HSE06 run on Pt3S4Se2 [P3m1, No. 156] finished: calculated E_g (direct) = 1.327 eV
AM05 run on Pd9Al2In [Immm, No. 71] finished: DOS within ~0.4 eV of E_F = 0.573 states/eV per atom
mBEEF run on Rb4PdPtH4 [Cmmm, No. 65] finished: electron band mass = 0.39 m_e
PBEsol run on La3Y3Bi3TeSe2 [Cm, No. 8] finished: volume per atom = 29.7 Å3/atom
HSE06 run on Ge2Si7C [R3m, No. 160] finished: E_f = 0.23 eV/atom
PBEsol run on Pb2AlNbO6 [I4/m, No. 87] (remark: without LO-TO splitting) finished: highest optical phonon frequency at Γ = 804 cm⁻¹
r2SCAN+rVV10 run on SbInSe2Te [Cm, No. 8] (remark: doubtful: the gap is so narrow that the bands may be crossed or inverted) finished: calculated E_g (direct) = 0.154 eV
r2SCAN run on Mg2BiSbO6 [R-3, No. 148] finished: static dielectric constant = 25.9
optB88-vdW run on SiS2 [Pnnm, No. 58] (remark: without LO-TO splitting) finished: highest optical phonon frequency at Γ = 516 cm⁻¹ [expt.: SiS2 (bulk chain structure of edge-sharing tetrahedra, Ibam): highest zone-centre phonon = 630 cm⁻¹ (Raman)]
PBEsol run on TaTi3C2N2 [I4/mmm] finished: volume per atom = 9.9 Å3/atom
r2SCAN-L run on Mg2Cd2Zn2TeSe5 [Pm, No. 6] (remark: doubtful: it includes the strain energy of another functional's geometry) finished: MgCdZnTe3–MgCdZnSe3 mixing energy (R3m endmembers as reference) = 28.87 meV per atom
PBEsol run on SrCdSSe [R3m, No. 160] (remark: doubtful) finished: harmonic average of the effective mass of holes over crystal directions = 0.476 m_e